bismuth sulfochloride (BiSCl) (space group P63mc) / PBEsol+D3(BJ) / volume 25.8 Å³ per atom [experiment: BiSCl (Pnma): volume = 25.79 Å³/atom (diffraction)]
lithium tantalum niobium oxide (Li3Ta2NbO9) (space group Cmmm) / SevenNet-l3i5 (machine-learned potential) / volume 12.5 Å³ per atom
MnP-type nickel monosilicide, -3% uniaxial strain along [001] / AM05 / volume 11.6 Å³ per atom [experiment: unstrained NiSi (Pnma): volume = 12.10 Å³/atom (diffraction)]
calcium manganese silver germanide (Ca2Mn3AgGe4) (space group C222) / r²SCAN / volume 19.6 Å³ per atom
NaLuS2 (space group R-3m), +3% biaxial strain in the (0001) plane / OFR2 / volume 21.8 Å³ per atom [experiment: unstrained NaLuS2 (R-3m): volume = 21.69 Å³/atom (300 K, diffraction)]
AgGaHg2SSe3 (space group Cm) / PET-OMAD-S (machine-learned potential) / volume 25.6 Å³ per atom
copper indium aluminum sulfide (Cu2InAlS4) (space group I-42m) / OFR2 / volume 19.4 Å³ per atom
RuPtAl2 intermetallic (space group P4/mmm) / PET-MAD-S 1.6 (machine-learned potential) / volume 13.7 Å³ per atom
titanium orthosilicate (TiSiO4) (space group I-4m2) / r²SCAN / volume 20.5 Å³ per atom
GaAlAsN (space group Pmc21) / GGA-PBEsol / volume 15.9 Å³ per atom
ZnIn3AsSe4 (space group P1) / PBEsol+D3 / volume 26.3 Å³ per atom
TiNb5 intermetallic (space group C2/m) / HSE / volume 17.7 Å³ per atom
CaCo3SnGe (space group P-6m2) / r²SCAN / volume 16.0 Å³ per atom
GePb3S4 (space group Amm2) / r²SCAN / volume 25.0 Å³ per atom
yttrium gold arsenide (YAu5As) (space group P4/mmm) / r²SCAN / volume 20.2 Å³ per atom
AlAsGa3N3 (space group Cm) / SevenNet-l3i5 (machine-learned potential) / volume 13.9 Å³ per atom
CMo3NTa (space group Imm2) / r²SCAN+SOC / volume 12.4 Å³ per atom
ZrTa2Al4 intermetallic (space group I4/mmm) / GGA-PBEsol / volume 17.2 Å³ per atom
As2BIn4PSb2 (space group Cm), -1.6% biaxial strain in the (001) plane / MACE-MPA-0 (machine-learned potential) / volume 27.3 Å³ per atom
ZrNbCSi (space group P-3m1) / PET-MAD-S 1.6 (machine-learned potential) / volume 15.0 Å³ per atom
magnesium pyrovanadate (Mg2V2O7) (space group C2/m) / r²SCAN / volume 12.0 Å³ per atom [experiment: Mg2V2O7 (P-1): volume = 12.13 Å³/atom (diffraction)]
SrAg3Ga intermetallic (space group I4mm) / r²SCAN / volume 22.7 Å³ per atom
CdCo2P2 (space group I4/mmm) / vdW-DF3-opt2 / volume 13.3 Å³ per atom
TiHfNbIr (space group F-43m) / SevenNet-0 (machine-learned potential) / volume 17.2 Å³ per atom
Cl5CoFSn (space group P1) / HISS / volume 21.7 Å³ per atom
BInNP (space group P3m1), at 10 GPa / PET-OMAD-S (machine-learned potential) / volume 12.9 Å³ per atom
CaMg2Ag3 intermetallic (space group P4/mmm) / r²SCAN / volume 20.3 Å³ per atom
MnAgZnIn (space group P4mm) / PET-OMat-S (machine-learned potential) (remark: doubtful: it relaxed to a cell whose proportions differ from the given one's by over 8%) / volume 17.0 Å³ per atom
ordered AgBr0.2I0.8 (space group I4/mmm) / GGA-PBEsol / volume 26.1 Å³ per atom
calcium zinc silicide (CaZnSi3) (space group I4mm) / rev-vdW-DF2 / volume 18.5 Å³ per atom
SrMg2CuGa intermetallic (space group I4mm) / SOGGA11 / volume 25.4 Å³ per atom
rubidium calcium bromide (RbCaBr3) (space group Pm-3m) / M06-SX / volume 36.8 Å³ per atom